{"formula": "ordered Mg0.4Zn0.6Se0.6Te0.4", "sg": "Cm, monoclinic", "xc": "PBEsol", "cell volume per atom [A^3/atom]": 26}
{"formula": "Al2 Ni1 Ru2", "sg": "I4mm, tetragonal", "case": "+1.2% uniaxial strain along [001]", "xc": "PBEsol", "cell volume per atom [A^3/atom]": 13}
{"formula": "Ge3 Sn4", "sg": "P-3m1, trigonal", "xc": "PET-OMat-S (machine-learned potential)", "cell volume per atom [A^3/atom]": 26}
{"formula": "I6 K1 Ta1", "sg": "C2/m, monoclinic", "xc": "r2SCAN+D3(BJ)", "cell volume per atom [A^3/atom]": 42}
{"formula": "cubic Mn3Ga", "sg": "Fm-3m, cubic", "case": "+2% biaxial strain in the (111) plane", "xc": "LDA", "cell volume per atom [A^3/atom]": 11}
{"formula": "C8H21NO4Te", "sg": "P-1, triclinic", "xc": "rVV10", "cell volume per atom [A^3/atom]": 9}
{"formula": "ZnO2", "sg": "Pa-3", "xc": "PBEsol", "cell volume per atom [A^3/atom]": 10}
{"formula": "As2 Co1 O6", "sg": "P-31m, trigonal", "xc": "r2SCAN", "cell volume per atom [A^3/atom]": 10}
{"formula": "Al2 Fe1 Rh3", "sg": "P4/mmm, tetragonal", "case": "-2.4% biaxial strain in the (001) plane", "xc": "PET-OMat-S (machine-learned potential)", "cell volume per atom [A^3/atom]": 13}
{"formula": "Ag3 B1 Ga2 O12 Zn6", "sg": "I222, orthorhombic", "case": "+2.25% biaxial strain in the (010) plane", "xc": "CHGNet 0.3.0 (machine-learned potential)", "cell volume per atom [A^3/atom]": 12}
{"formula": "Lu6 N2 O3", "sg": "C2/m, monoclinic", "case": "+1.5% biaxial strain in the (100) plane", "xc": "PET-MAD-S 1.6 (machine-learned potential)", "cell volume per atom [A^3/atom]": 15}
{"formula": "LiNbCoAl", "sg": "P42/mmc", "xc": "r2SCAN", "cell volume per atom [A^3/atom]": 13}
{"formula": "Cu6 Ir1", "sg": "R-3m, rhombohedral", "case": "-1% uniaxial strain along [0001]", "xc": "r2SCAN", "cell volume per atom [A^3/atom]": 12}
{"formula": "Br2 I4 Nb1 Rb2", "sg": "I4/mmm, tetragonal", "xc": "vdW-DF3-opt2", "cell volume per atom [A^3/atom]": 37}
{"formula": "Cr7 Ga3", "sg": "C2/m, monoclinic", "xc": "r2SCAN", "remark": "doubtful", "cell volume per atom [A^3/atom]": 14}
{"formula": "Au1 Ca1 Sb1", "sg": "P63mc, hexagonal", "case": "+0.8% biaxial strain in the (10-10) plane", "xc": "r2SCAN", "cell volume per atom [A^3/atom]": 26, "measured": "unstrained Au1 Ca1 Sb1 (P63/mmc): volume 23.85 Å³/atom (diffraction)"}
{"formula": "Co1 Ni3 Pt4", "sg": "I4/mmm, tetragonal", "case": "at 3 GPa", "xc": "TPSS", "cell volume per atom [A^3/atom]": 13}
{"formula": "Pt3AgAu", "sg": "Cm", "case": "Cm order", "xc": "EAM (force field)", "cell volume per atom [A^3/atom]": 16}
{"formula": "As1 C2 Se1 Zr4", "sg": "P-6m2, hexagonal", "xc": "r2SCAN", "cell volume per atom [A^3/atom]": 17}
{"formula": "Al2 C1 Ir1 Ni4 Ru1", "sg": "P4/mmm, tetragonal", "case": "+3.6% uniaxial strain along [110]", "xc": "r2SCAN", "cell volume per atom [A^3/atom]": 12}
{"formula": "Mn4AlC2As", "sg": "P-6m2", "case": "spins ferromagnetic", "xc": "HSE06", "remark": "doubtful", "cell volume per atom [A^3/atom]": 12}
{"formula": "Ag4 O1 S1 Sn2 Te6 Zn2", "sg": "Cm, monoclinic", "xc": "MACE-MPA-0 (machine-learned potential)", "cell volume per atom [A^3/atom]": 29}
{"formula": "Mn2Al3Ga3", "sg": "C222", "case": "-1.2% biaxial strain in the (001) plane", "xc": "PBEsol", "cell volume per atom [A^3/atom]": 14}
{"formula": "SrCuTeF", "sg": "P4/nmm", "xc": "PET-MAD-S 1.6+D3(BJ) (machine-learned potential)", "cell volume per atom [A^3/atom]": 20}
{"formula": "LaScSi", "sg": "I4/mmm", "xc": "PBEsol", "cell volume per atom [A^3/atom]": 24}
{"formula": "Cu1 In2 Yb1", "sg": "Cmcm, orthorhombic", "xc": "r2SCAN", "cell volume per atom [A^3/atom]": 22}
{"formula": "Cr1 O12 W3", "sg": "Cm, monoclinic", "case": "at 15 GPa", "xc": "PBEsol", "cell volume per atom [A^3/atom]": 13}
{"formula": "ordered HgSe0.125Te0.875", "sg": "Pmm2, orthorhombic", "case": "+1.2% biaxial strain in the (001) plane", "xc": "PET-OMAD-S (machine-learned potential)", "cell volume per atom [A^3/atom]": 34}
{"formula": "Ba2 Hg1 Ir1 N1", "sg": "P4/mmm, tetragonal", "xc": "HSE06", "cell volume per atom [A^3/atom]": 26}
{"formula": "Cr3 V2", "sg": "I4/mmm, tetragonal", "case": "-1% biaxial strain in the (001) plane", "xc": "r2SCAN", "cell volume per atom [A^3/atom]": 12}
{"formula": "Br1 Cs1 Ge1 O6", "sg": "P312, trigonal", "xc": "AM05", "cell volume per atom [A^3/atom]": 16}
{"formula": "Ag1 Co1 Ni1 Sb4", "sg": "C2/m, monoclinic", "case": "-0.5% biaxial strain in the (010) plane", "xc": "PET-OMat-S (machine-learned potential)", "cell volume per atom [A^3/atom]": 21}